| Crystal | Space group | Case | measured | Theory | Remark | Result |
|---|---|---|---|---|---|---|
| InGaSe2 | - | sheet, +0.75% biaxial strain in its plane | - | rev-vdW-DF2 | - | hole eff. mass (directional harmonic avg.) 3.222 m₀ |
| hexagonal Ag2O | - | ε_biax = +3% in the (0001) plane | unstrained Ag2O (Pn-3m): volume 17.98 Å³/atom (diffraction) | LDA | - | V/N 13.7 Å³ per atom |
| SrCaTi2O6 | I4mm | - | - | rev-vdW-DF2 | - | electron effective mass 0.60 m₀ |
| ZnFe2S4 | Fd-3m | - | - | PET-OMat-S (machine-learned potential) | - | V/N 16.1 Å³ per atom |
| SnGeSeTe | Pm | +3.6% [100]/[010] shear strain | - | LDA | doubtful: the gap is so narrow that the bands may be inverted | electron effective mass 0.14 m₀ |
| Ti5Nb3 | Pm | - | - | SevenNet-0 (machine-learned potential) | - | lowest Γ-point phonon frequency excluding acoustic modes (imaginary reported as negative) -28.36 cm-1 |
| cubic diamond (C) | - | - | bulk modulus 442 GPa (diamond, isothermal) | GFN1-xTB (tight binding) | - | bulk modulus 530 GPa |
| NiAs-type AlAs | P63/mmc | - | AlAs (F-43m): volume 22.67 Å³/atom (diffraction) | BLYP | - | V/N 20.0 Å³ per atom |